PBEsol predicts that R-niobia (+1.5% [010] uniaxial strain) has a computed smallest direct gap of 2.878 eV. In the lab, unstrained Nb2O5 (orthorhombic, Pbam) shows a band gap of 3.5 eV.
HSE06@PBE gives a two-dimensional (2D) nanosheet of Si3C5 (biaxial strain ε_∥ = -1.6%) a computed smallest direct gap of 1.877 eV.
rev-vdW-DF2 predicts that SnGe3Se3Te (Pm) (-0.75% [010] uniaxial strain) has a computed smallest direct gap of 0.658 eV.
HSE06 predicts that SiGe (P3m1) has a computed smallest direct gap of 1.442 eV.
HSE06@PBE predicts that Mo3WS3Se5 (P3m1) (+2.4% equibiaxial strain in (0001)) has a computed smallest direct gap of 1.790 eV.
HSE06@PBE predicts that GaInS3 (R32) has a computed smallest direct gap of 1.552 eV. As measured, GaInS3 (P61) has a band gap of 2.73 eV (imaging spectroscopic ellipsometry).
HSE06@PBE predicts that SnSi5C6 (P3m1) (-0.8% equibiaxial strain in (0001)) has a computed smallest direct gap of 3.376 eV.
vdW-DF-cx gives Sn2GeSiO8 (I-4) a computed smallest direct gap of 1.481 eV.
HSE06@PBE predicts that AlGaAsSb (R3m) has a computed smallest direct gap of 1.052 eV.
HSE06+D3(BJ) gives a two-dimensional (2D) nanosheet of SnGeSe4 a computed smallest direct gap of 0.994 eV.
PBE0 predicts that ZnCdO2 (P3m1) has a computed smallest direct gap of 1.993 eV.
HSEsol gives SbGaN2 (P3m1) a computed smallest direct gap of 1.166 eV.
HSEsol predicts that HfZr2TiO8 (Amm2) has a computed smallest direct gap of 4.471 eV.
HSE06@PBE predicts that t-hafnium dioxide (-2% equibiaxial strain in (001)) has a computed smallest direct gap of 6.565 eV. As measured, unstrained HfO2 (monoclinic, P21/c) has a smallest direct gap of 5.61 eV (powder, 300 K, diffuse reflectance).
HSE06@PBE gives skippenite (Bi2Se2Te) (R-3m) a computed smallest direct gap of 0.991 eV. As measured, Bi2Se2Te (alloy, R-3m) has a band gap of 0.25 eV (ARPES at 10-80 K).
HSE06@PBE gives Cd3SSe2 (R3) a computed smallest direct gap of 1.508 eV.